GaAlO3 (P2/c) / HSE06 / calculated band gap 6.05 eV [experiment: GaAlO3 (alloy, R-3c): band gap 6.45 eV (film, XPS energy-loss onset)]
Sr18BiV11O48 (Cm) / r²SCAN / average volume per atom 14.3 Å³ per atom
As4 Ba4 O3 Zn5 (Pmna) / r²SCAN / net magnetization 0.00 μB/atom
thallium silver sulfide TlAg<sub>47</sub>S<sub>24</sub> (P2/m) / r²SCANh / calculated band gap 2.03 eV
MgCdTe2 (I-42d) / HSE06 with spin-orbit coupling where it matters, averaged at 300 K, over all directions / average hole effective mass (HSE06) 0.70 m₀
lithium niobium oxide LiNb<sub>6</sub>O<sub>12</sub> (C2/c) / r²SCANh / ΔH<sub>f</sub> -2.70 eV per atom
silver aluminum oxide Ag<sub>3</sub>AlO<sub>4</sub> (P-43n), (100) face / r²SCAN / E<sub>surf</sub> 0.68 J/m²
F64 Pd1 Sb16 Zn7 (C2/m) / rev-vdW-DF2 / calculated band gap 0.48 eV
cesium lead telluride Cs<sub>2</sub>PbTe<sub>2</sub> (Ibam) / r²SCAN / calculated band gap 1.95 eV
scandium zirconium zinc antimonide ScZr<sub>5</sub>ZnSb (C2) / r²SCAN+rVV10 / bulk elastic modulus 98 GPa
tantalum telluride TaTe (P4/nmm) / r²SCAN+rVV10 / density 10.78 g/cm3 / signed distance to the hull of all other phases (positive above) 224 meV/atom / atomisation energy per atom 5.56 eV per atom / DOS(E<sub>F</sub>) 0.68 per eV per atom
Co4 Ga1 Ge3 Mg3 Sn1 (P4/nmm) / r²SCAN / ΔH<sub>f</sub> -0.16 eV per atom
cesium calcium chloride Cs<sub>2</sub>CaCl<sub>4</sub> (I4/mmm) / HSE06 / calculated minimum direct energy gap 6.53 eV
Ge1 Ni8 Si12 Zn3 (Imm2) / r²SCAN / elongation of the equilibrium crystal habit 1 / Wulff shape flatness 1 / area-weighted mean surface energy from the Wulff construction 1.41 J/m² / formation energy ΔE<sub>f</sub> for a 5 nm crystallite -0.186 eV per atom / particle sphericity from the Wulff construction 0.93
aluminum bismuth antimonide Al<sub>4</sub>BiSb<sub>3</sub> (P-43m) / r²SCAN+rVV10 / average volume per atom 29.8 Å³ per atom
TlIn7P8S32 (P2) / HSE06+D3 / bandgap calculated with spin–orbit coupling (SOC) 2.93 eV / density 3.41 g/cm3 / signed distance to the hull of all other phases (positive above) 14 meV/atom